Cl5MoTl3 (space group Aem2, orthorhombic); r²SCAN+U+rVV10; largest atomic moment: 2.63 μB; magnetisation: 0.00 T; lead of parallel spins over the best other order: -164.7 meV per magnetic atom
Zn2FeO3 (space group Imm2); r²SCAN+U; largest atomic moment: 3.31 μB; magnetisation: 0.00 T; lead of parallel spins over the best other order: -47 meV per magnetic atom
H2MnO5P2 (space group C2, monoclinic); r²SCAN+U; largest atomic moment: 4.08 μB; magnetisation: 0.00 T; lead of parallel spins over the best other order: -2 meV per magnetic atom
Cs2ReI6 (space group Fm-3m); r²SCAN+rVV10; largest atomic moment: 2.12 μB; magnetisation: 0.00 T; lead of parallel spins over the best other order: -16 meV per magnetic atom
Ga4MnSe8Zn (space group P-4, tetragonal); r²SCAN+rVV10; largest atomic moment: 4.25 μB; magnetisation: 0.00 T; lead of parallel spins over the best other order: -8 meV per magnetic atom
La5O12Re2 (space group Cmmm, orthorhombic); DFT (r2SCAN); largest atomic moment: 0.11 μB; magnetisation: 0.04 T; size of the spin polarisation at Fermi level: 100 %; lead of parallel spins over the best other order: 34 meV per magnetic atom
FeGe3O8 (space group Pmmm, orthorhombic); r²SCAN+U; largest atomic moment: 3.55 μB; magnetisation: 0.41 T; size of the spin polarisation at Fermi level: 82 %; lead of parallel spins over the best other order: 6 meV per magnetic atom
gadolinium cuprate (space group I4/mmm, tetragonal); DFT (r2SCAN); largest atomic moment: 6.85 μB; magnetisation: 0.00 T; lead of parallel spins over the best other order: -27 meV per magnetic atom
Fe3Pt2Y (space group P6/mmm, hexagonal); DFT (PBE); largest atomic moment: 2.65 μB; magnetisation: 0.00 T; size of the spin polarisation at Fermi level: 0.0 %; lead of parallel spins over the best other order: -12.3 meV per magnetic atom
MnS·H2O (space group Pmmn, orthorhombic); r²SCAN+rVV10; largest atomic moment: 3.99 μB; magnetisation: 0.00 T; lead of parallel spins over the best other order: -101.1 meV per magnetic atom
GdH2NO5 (space group P21, monoclinic); r²SCAN+rVV10; largest atomic moment: 6.89 μB; magnetisation: 0.00 T; lead of parallel spins over the best other order: -1 meV per magnetic atom
Mn2PdSb4Sr2 (space group P4mm, tetragonal); DFT (PBE); largest atomic moment: 3.68 μB; magnetisation: 0.00 T; size of the spin polarisation at Fermi level: 0.0 %; lead of parallel spins over the best other order: -250 meV per magnetic atom
CoHo2O14Pa4 (space group P42/mnm, tetragonal); r²SCAN+U (remark: 4f moments left out; the magnetic order is undecided); largest atomic moment: 2.68 μB; magnetisation: 0.11 T
Li3CeAs2 (space group P-3m1); DFT (r2SCAN) (remark: the magnetic order is undecided); largest atomic moment: 1.01 μB; magnetisation: 0.00 T
ClO2U (space group Pmma, orthorhombic); r²SCAN+rVV10; largest atomic moment: 0.86 μB; magnetisation: 0.00 T; lead of parallel spins over the best other order: -11 meV per magnetic atom
F9InMnZr (space group P3m1, trigonal); DFT (r2SCAN); largest atomic moment: 4.16 μB; magnetisation: 0.00 T; lead of parallel spins over the best other order: -2 meV per magnetic atom
LaMn2O6Y (space group R3, rhombohedral); r²SCAN+U; largest atomic moment: 3.79 μB; magnetisation: 0.79 T; lead of parallel spins over the best other order: 63 meV per magnetic atom
Ca2FeO4 (space group P21/c, monoclinic); r²SCAN+U; largest atomic moment: 3.28 μB; magnetisation: 0.00 T; lead of parallel spins over the best other order: -34 meV per magnetic atom
FeMoO7V (space group R3, rhombohedral); DFT (r2SCAN); largest atomic moment: 3.87 μB; magnetisation: 0.00 T; lead of parallel spins over the best other order: -13 meV per magnetic atom; vs lab value: FeMoO7V (P-1): ordered moment = 4 μB (for Fe, at 4 K, by neutron diffraction)
Cr4CuGaS8 (space group F-43m, cubic); DFT (r2SCAN); largest atomic moment: 2.73 μB; magnetisation: 0.00 T; lead of parallel spins over the best other order: -3 meV per magnetic atom; vs lab value: ordered moment = 2.47 μB (for Cr, 2 K, powder neutron diffraction)
CoPV (space group Pnma, orthorhombic); DFT (r2SCAN); largest atomic moment: 1.23 μB; magnetisation: 0.00 T; size of the spin polarisation at Fermi level: 0.0 %; lead of parallel spins over the best other order: -33 meV per magnetic atom
non-modulated tetragonal FeGaNi2; DFT (r2SCAN); largest atomic moment: 3.11 μB; magnetisation: 1.04 T; size of the spin polarisation at Fermi level: 71 %; lead of parallel spins over the best other order: 13 meV per magnetic atom; vs lab value: FeGaNi2 (orthorhombic martensite): saturation moment per atom = 0.792 μB (5 K)
CuGeMn (space group Cmcm, orthorhombic); DFT (r2SCAN); largest atomic moment: 3.50 μB; magnetisation: 0.00 T; size of the spin polarisation at Fermi level: 0.0 %; lead of parallel spins over the best other order: -74 meV per magnetic atom
α-gadolinium sesquisulfide; DFT (PBE); largest atomic moment: 6.89 μB; magnetisation: 0.00 T; lead of parallel spins over the best other order: -6.8 meV per magnetic atom